DFT results

1. BaAuZn2Si in I4mm: DFT-r2SCAN bulk modulus K 70 GPa
2. SrSnS$_3$ in Cmcm, no. 63: DFT-PBEsol bulk modulus K 62 GPa
3. Zr$_2$CrAu in P4/mmm, no. 123, in the Zr$_2$MoAu lattice: MACE-MPA-0 (machine-learned potential) bulk modulus K 82 GPa
4. SrBa3Au4 in P3m1, on the lattice of SrCa3Au4: DFT-PBEsol bulk modulus K 27 GPa
5. ZnSc$_2$GeO$_6$ in P$\bar{3}$m1, no. 164: rev-vdW-DF2 bulk modulus K 100 GPa
6. MgAg$_2$GeS$_4$ in I$\bar{4}$2m, no. 121: PET-OMat-S (machine-learned potential) bulk modulus K 56 GPa
7. Cd$_7$S$_3$Te$_4$ in R3m, no. 160: SevenNet-0 (machine-learned potential) bulk modulus K 38 GPa
8. α-WB: DFT-HSE06 bulk modulus K 373 GPa [experiment: bulk modulus 381 GPa (powder, radial X-ray diffraction in a diamond anvil cell to 36 GPa)]